First-principles data

| Crystal | Symmetry | Case | Method | Remark | Calculated electronic band gap [eV] | expt. |
|---|---|---|---|---|---|---|
| HfSSe | P63mc | - | QSGW | - | 1.79 | - |
| PuTl3 | Pm-3m | +1.5% biaxial strain in the (111) plane | HSE06 hybrid DFT | - | 0.00 | - |
| SiC | P3m1 | +2% biaxial strain in the (11-20) plane | HSE06 hybrid DFT | - | 2.43 | unstrained SiC (4H, P63mc): band gap = 3.26 eV (indirect) |
| Ru2CoNiAl4 | P4mm | on the lattice of Ru2PtNiAl4 | HISS+SOC | - | 0.00 | - |
| Co3AgPt2Sb6 | R-3 | - | HSE06 hybrid DFT | - | 0.00 | - |
| C12H16CdN2O8 | C2/m | at 4.5 GPa | HSE06+D3(BJ) | - | 4.48 | - |
| zinc-blende AlN | - | at 6 GPa | LAK | - | 4.39 | AlN (zinc blende, F-43m) at ambient pressure: band gap = 5.34 eV (indirect) |
| 2H-ZnS | - | +1.2% shear strain between [1-100] and [11-20] | HSE06 hybrid DFT | - | 3.33 | unstrained ZnS (P63mc): band gap = 3.87 eV |
| HfOS | P2_13 | -1.5% uniaxial strain along [001] | HSE06@PBE | - | 4.02 | - |
| Ga4SiC4 | P63mc | on the lattice of Al4SiC4 | LAK | - | 1.59 | - |
| C6H9BrN2Se2 | C2/c | - | PBEsol+D3(BJ) | - | 2.26 | - |
| Mg2Si | Pnma | +1.6% uniaxial strain along [001], other dimensions held | HSE06 hybrid DFT | - | 0.00 | unstrained Mg2Si (cubic, Fm-3m): band gap = 0.77 eV |
| U2Nb | P6/mmm | - | LAK | - | 0.00 | - |
| kyanite (Al2SiO5) | - | +2% biaxial strain in the (001) plane | HSE06 hybrid DFT | doubtful: a label or description may not fit the structure that was computed | 7.44 | unstrained Al2SiO5 (kyanite, P-1): band gap = 9.4 eV (300 K, normal-incidence specular reflectance) |
| Mg2Ag3PdAl4 | P1 | +0.8% uniaxial strain along [100] | r2SCAN meta-GGA | - | 0.00 | - |
| AgSO4 | I-4 | - | r2SCAN meta-GGA | doubtful: a missing or small moment may come from starting with too little spin, or none | 0.00 | - |